DFT results

Formula  Space group  Case  Theory  Remark  Result  lab value
1T-VS2  P-3m1  at 6 GPa  rev-vdW-DF2  -  electronic density of states near the Fermi level (within about 0.2 eV) 0.678 states/eV per atom; ⟨vF⟩ 3.452 10⁵ m/s  -
Pb4CdSe5  I4/mmm  -  TM  doubtful: it includes the strain energy of another functional's geometry  formation energy per atom -0.53 eV per atom  -
Co3Ni  P-6m2  at 8 GPa  optB86b-vdW+SOC  -  electronic density of states near the Fermi level (within about 0.2 eV) 0.957 states/eV per atom; largest single-site spin moment (m_max) 1.556 μ_B; max. abs. orbital moment on a single atom 0.064 μ_B  -
Ga2SbAs  Ima2  -  r2SCAN  doubtful: a label or description may not fit the structure that was computed  formation energy per atom -0.22 eV per atom  -
BaScRhO6  P-31c  (0001)-plane biaxial strain: -3%  r2SCAN  -  out-of-plane strain normal to (0001) 3.836 %  -
CdIn2SnAs3P  Cm  Cm atomic arrangement with 50% mixed pairs  HSE06  doubtful: it includes the strain energy of another functional's geometry  relative energy vs. the Cm ordering with 67% heteroatomic pairs 13.93 meV atom⁻¹  -
Ga3BN2Sb2  Pm  -  PBEsol  -  crystal density 6.179 g/cm³; average nearest-neighbor distance ⟨dNN⟩ 2.034 Å; lattice constant a 5.121 Å; lattice constant b 2.818 Å; c-axis lattice parameter 9.183 Å; conventional unit cell angle β 94.49 deg  -
Hg3ZnS2Se2  P3m1  -  r2SCAN  doubtful  c-axis lattice parameter 13.92 Å  -
Bi2Te3  C2  -  HSE06+D3  -  volume per atom 35.7 Å³/atom  Bi2Te3 (R-3m): volume = 33.87 Å³/atom (diffraction)
OsGaO4  P2_1/c  (100)-plane biaxial strain: +1%  PET-MAD-S 1.6 (machine-learned potential)  -  volume per atom 10.5 Å³/atom  -
MgPb3Se4  P-43m  -  PBEsol  -  double refraction (ne − no) 0.000  -
SbGaS2Se  Cmc2_1  -  MACE-MPA-0+D3(BJ) (machine-learned potential)  -  formation energy per atom -0.50 eV per atom  -
Ta3Ti2W3  Immm  uniaxially strained by +1.6% along [001]  PBEsol  -  volume per atom 16.6 Å³/atom  -
ZnTe  R3m  -  optB88-vdW  -  hole effective mass (harmonic mean over directions) 0.224 m_0; VRH shear modulus G 21.61 GPa; Hill-averaged Young's modulus 57.10 GPa; elastic stiffness constant C11 83.35 GPa; elastic stiffness constant C12 42.79 GPa  ZnTe (F-43m): hole mass = 0.68 m_e, shear modulus = 23.4 GPa, Young's modulus = 61.1 GPa
Sc4BAs2  I4/mmm  -  HSE06  -  electronic density of states near the Fermi level (within about 0.2 eV) 0.468 states/eV per atom  -
Nb2Rh  Fmmm  -  rev-vdW-DF2  -  formation energy per atom -0.21 eV per atom  -
CeMnCuGe2  I-4m2  -  MACE-MPA-0 (machine-learned potential)  -  volume per atom 18.1 Å³/atom  -
anti-CdI2-type Ti2O  P-3m1  +0.5% uniaxial strain along [0001]  r2SCAN  -  electronic density of states near the Fermi level (within about 0.2 eV) 0.329 states/eV per atom; ⟨vF⟩ 4.192 10⁵ m/s; elastic strain energy 0.293 meV atom⁻¹; uniaxial tensile stress (negative in compression) 1.580 GPa  -
Pb7S5Se2  C2/m  (001)-plane biaxial strain: +3%  HSE06  -  volume per atom 28.3 Å³/atom  -
In3Ag2Co2Sb3  P3m1  at p = 4 GPa  PBEsol  -  volume per atom 19.8 Å³/atom  -
FeGa3  P4_2/mnm  uniaxially strained by -1.5% along [100]  PBEsol  -  calculated band-gap energy 0.38 eV  -
Ca3Cu2O4Cl2  I4/mmm  +2% (100) biaxial strain, out-of-plane dimension fixed  LAK  -  electronic density of states near the Fermi level (within about 0.4 eV) 0.146 states/eV per atom  -
Fe3Pt4Ga  Pmmm  -  HSE06  doubtful: it includes the strain energy of another functional's geometry  formation energy per atom -0.58 eV per atom  -
In4GaN5  I4/m  -  HSE06  -  volume per atom 11.9 Å³/atom  -
Zn2PbSe4  I-42m  -  PBEsol  -  lowest zone-center optical phonon frequency (negative if imaginary) 59.19 cm⁻¹  -
NiPtO4  P-3m1  -  r2SCAN+SOC  -  hole effective mass (harmonic mean over directions) 2.718 m_0  -
HfTiNbGa  P4mm  -  r2SCAN  -  compression modulus 128 GPa  -
HfSn2Te6  -  nanosheet  LDA  doubtful: it includes the strain energy of another functional's geometry  formation energy per atom -0.21 eV per atom  -
MgLaCo2Sb2  P-3m1  -  MS0  -  calculated band-gap energy 0.00 eV  -
In2Ni3As  R-3m  -  HSE06  -  electronic density of states near the Fermi level (within about 0.2 eV) 0.283 states/eV per atom  -
Ag2AlFeCl6I2  P1  ferromagnetic (010) sheets with alternating magnetization  HSE06  -  calculated band-gap energy 2.50 eV  -
NaCl  -  -  PBEsol  -  crystal density 2.216 g/cm³; average nearest-neighbor distance ⟨dNN⟩ 2.798 Å; lattice constant a 5.595 Å; average distance from the Na site to its 6 nearest neighbors 2.798 Å  density = 2.16 g/cm³ (face-centred cubic), a = 5.64 Å (298 K)